Measurements on GeO2 (P3221) find a volume of 13.53 Å³/atom (diffraction).
Q: What does MACE-MPA-0+D3(BJ) (machine-learned potential) give for alpha-quartz GeO2 (P3221)?
A: The volume is 13.8 Å³ per atom.

Q: What does PBE give for a gallium dopant on a silicon site in NbSiC2 (No. 186) (1/8 substitution)?
A: The density of states within about 0.4 eV of the Fermi level is 0.375 states/eV per atom.

Task: estimate the LDA result for the PbGeSSe(110) surface (No. 31) (7.6-Å-thick slab).
Answer: calculated band gap 0.60 eV

Task: estimate the PET-OMat-S (machine-learned potential) result for AlBAs2 (No. 115).
Answer: shear modulus (Hill average) 60.31 GPa, Young's modulus (Hill average) 148.0 GPa, Poisson's ratio (Hill average) 0.227, longitudinal speed of sound in a polycrystal 6.384 km/s, transverse speed of sound in a polycrystal 3.792 km/s and elastic Debye temperature 472.1 K

Task: estimate the rSCAN result for a two-dimensional crystal of Sn2PbGe3Se6 (remark: doubtful).
Answer: ionization potential 4.81 eV

Q: What does r2SCAN give for the (110) surface of CaAu2Cd (Fm-3m) (4.9 Å film) (remark: doubtful)?
A: The density of states within about 0.2 eV of the Fermi level is 0.340 states/eV per atom.

Task: estimate the PBE result for CsLiS (P63/mmc) (remark: doubtful: it includes the strain energy of another functional's geometry).
Answer: formation energy -1.13 eV per atom

Experimentally, NaBiS2 (alloy, Fm-3m) has a band gap of 1.4 eV (nanostructure, optical absorption).
Q: What does HSE06 give for the NaBiS2(11-20) surface (No. 166) (6.1-Å-thick slab)?
A: The calculated band gap is 0.96 eV.

Task: estimate the PBEsol result for the HfZrO4(010) surface (No. 11) (7.1-Å-thick slab).
Answer: ionization potential 5.85 eV

Q: What does PBE give for the (100) surface of NaYZnN2 (I4mm) (7.1 Å film)?
A: The work function is 2.94 eV.

Task: estimate the PBEsol result for Ti3Ta2Si3 (Ama2).
Answer: formation energy -0.72 eV per atom

Q: What does PBE+D3(BJ) give for WMoS4 (No. 6)?
A: The lattice constant a is 5.466 Å, the lattice constant b is 3.155 Å, the lattice constant c is 6.280 Å, the density is 6.537 g/cm³, the mean distance to the nearest neighbour is 2.401 Å and the β of the conventional cell is 106.9 °.

Q: What does PBEsol give for Cr6Cu2CN (No. 225)?
A: The shear modulus (Hill average) is 101.1 GPa, the Young's modulus (Hill average) is 268.6 GPa, the highest zone-centre vibration of the computed cell is 807.0 cm⁻¹, the Poisson's ratio (Hill average) is 0.329, the longitudinal speed of sound in a polycrystal is 7.378 km/s and the transverse speed of sound in a polycrystal is 3.727 km/s.

Q: What does PBE+D3 give for Cd2ZnS2Se (No. 44)?
A: The calculated band gap is 1.15 eV.

Q: What does PBE give for the (11-20) surface of CuPt-ordered GaAlAs2 (R3m) (6.1 Å film)?
A: The ionization potential is 5.20 eV.

Task: estimate the PBE+D3(BJ) result for the (11-20) surface of In3PAs2 (P3m1) (6.4 Å film).
Answer: electron affinity 4.41 eV

Task: estimate the PBEsol result for CuGaW2O8 (No. 3).
Answer: formation energy -1.89 eV per atom

Q: What does PBEsol give for Ta2NbP3 (Amm2)?
A: The density of states within about 0.2 eV of the Fermi level is 0.165 states/eV per atom.

Q: What does LDA give for NbVN2 (No. 25) (remark: doubtful: the average over energy may be far from the value at the Fermi level itself, and can even change the other way)?
A: The density of states within about 0.4 eV of the Fermi level is 0.206 states/eV per atom.

Q: What does r2SCAN give for the LiTiO2(001) surface (No. 141) (8.4-Å-thick slab)?
A: The mean distance to the nearest neighbour is 2.011 Å, the distance between the film's outermost nuclei is 6.399 Å and the shortest distance between two atoms is 1.972 Å.

Q: What does PBEsol give for the Mn2AlB2 MAB phase(100) surface (No. 65) (4.3-Å-thick slab)?
A: The mean distance to the nearest neighbour is 1.999 Å, the distance between the film's outermost nuclei is 2.963 Å and the shortest distance between two atoms is 1.763 Å.

Task: estimate the SevenNet-l3i5 (machine-learned potential) result for the (010) surface of SnGeSb2Te5 (Cm) (6.1 Å film).
Answer: surface energy 0.06 J/m²

Task: estimate the PBEsol result for the Ga3PAs2(100) surface (No. 119) (5.9-Å-thick slab).
Answer: electron affinity 4.94 eV

Task: estimate the SCAN result for a scandium dopant on a zirconium site (site 2 of 2) in Zr3MoC4 (No. 12) (Sc doping level: 8.33%).
Answer: density of states within about 0.4 eV of the Fermi level 0.295 states/eV per atom